First-principles data

Experiment gives unstrained BaTiO3 (Pm-3m) a band gap of 3.41 eV (thermal gap from high-temperature equilibrium conductivity (above 600 C), conductivity minimum vs PO2). HSE03 predicts that cubic BaTiO3 (space group Pm-3m) (+5.4% shear strain between [110] and [001]) has a computed lowest direct band-gap energy E_dir of 2.779 eV.
DFT-HSE06 predicts that Y3ScIn2N6 (space group Pmmm) (+3% biaxial strain in the (001) plane, other dimensions held) has a computed lowest direct band-gap energy E_dir of 1.003 eV.
mBJ predicts that GeSi3O8 (space group P3) (-2% biaxial strain in the (11-20) plane) has a computed lowest direct band-gap energy E_dir of 7.752 eV.
In experiments on SiO2 (P42/mnm), the optical gap is 8.75 eV (single crystal, 290 K, optical absorption threshold). WC gives low quartz (silicon dioxide) a computed lowest direct band-gap energy E_dir of 6.171 eV.
In the lab, BN (hexagonal (layered), P63/mmc) shows a smallest direct gap of 6.42 eV (film, 300 K, photocurrent excitation spectroscopy). GW (G₀W₀@PBE) gives BN (boron nitride) (space group P-6m2) a computed lowest direct band-gap energy E_dir of 5.899 eV.
As measured, BaSnO3 (Pm-3m) has a smallest direct gap of 3.57 eV (cubic perovskite, single crystal, 300 K, STEM-EELS). GLLB-SC gives cubic BaSnO3 (space group Pm-3m) a computed lowest direct band-gap energy E_dir of 2.650 eV.
B3LYP predicts that Nb2KRbO6 (space group P4/mmm) (-1.6% uniaxial strain along [001]) has a computed lowest direct band-gap energy E_dir of 3.193 eV.
As measured, MgWO4 (P2/c) has an optical gap of 4.17 eV (at an unstated temperature, by ultraviolet–visible spectroscopy, on a sample made by solid-state reaction). PBE0@PBE gives wolframite-type magnesium tungsten oxide (-0.8% biaxial strain in the (100) plane) a computed lowest direct band-gap energy E_dir of 5.962 eV.
PBE0 gives ZnMgTe2 (space group P3m1) a computed lowest direct band-gap energy E_dir of 2.758 eV.
DFT-PBEsol gives Heusler NaLi2Sb a computed lowest direct band-gap energy E_dir of 1.681 eV.
Experiment gives ZnIn2Se4 (phase not stated) a smallest direct gap of 2.0 eV. DFT-PBEsol gives ZnIn2Se4 (zinc indium selenide) (space group Aem2) a computed lowest direct band-gap energy E_dir of 0.845 eV.
HSE06@PBE predicts that InYN2 (space group P4/nmm) (+0.8% uniaxial strain along [110]) has a computed lowest direct band-gap energy E_dir of 1.873 eV.
As measured, Si3N4 (c (cubic), Fd-3m) has a band gap of 4.8 eV. DFT-r2SCAN gives β-trisilicon tetranitride a computed lowest direct band-gap energy E_dir of 5.192 eV.
AM05 gives LiAsZr2O6 (space group P4/mmm) a computed lowest direct band-gap energy E_dir of 1.048 eV.
DFT-HSE06 gives BiCuBr2I2 (space group P2/m) (at 6 GPa) a computed lowest direct band-gap energy E_dir of 0.949 eV.
In experiments on BaSrTi2O6 (alloy, Pm-3m), the smallest direct gap is 3.96 eV (film, optical transmittance). PBE0 predicts that BaSrTi2O6 (BST 50/50) (space group P4mm) (+2.4% uniaxial strain along [100], other dimensions held) has a computed lowest direct band-gap energy E_dir of 4.470 eV.
DFT-PBE gives Ti2SnPb3O9 (space group P4/mmm) a computed lowest direct band-gap energy E_dir of 1.778 eV.
DFT (LDA) gives SiCN2H5BrCl2 (space group Pmm2) (at 1.5 GPa) a computed lowest direct band-gap energy E_dir of 0.892 eV.
Measurements on RbI (Fm-3m) find an optical gap of 5.7 eV (lowest absorption peak). DFT-PBEsol gives rocksalt rubidium iodide (space group Fm-3m) a computed lowest direct band-gap energy E_dir of 3.797 eV.
DFT-HSE06 predicts that Ge7Si (space group Amm2) has a computed lowest direct band-gap energy E_dir of 0.534 eV.
DFT-PBEsol predicts that HfZrTi2O8 (space group Pmm2) (+2.4% uniaxial strain along [001]) has a computed lowest direct band-gap energy E_dir of 2.280 eV.
HSE06@PBE predicts that Nb3TaN4 (space group Pmm2) (+3% uniaxial strain along [010], other dimensions held) has a computed lowest direct band-gap energy E_dir of 1.071 eV.
PBE0@PBE gives Al8P7As (space group Pmm2) a computed lowest direct band-gap energy E_dir of 2.907 eV.
Experimentally, Ga4PAs3 (alloy, F-43m) has a band gap of 1.72 eV (film, photoluminescence). mBJ gives Ga4PAs3 (space group Amm2) (on the lattice of In4PAs3) a computed lowest direct band-gap energy E_dir of 0.198 eV.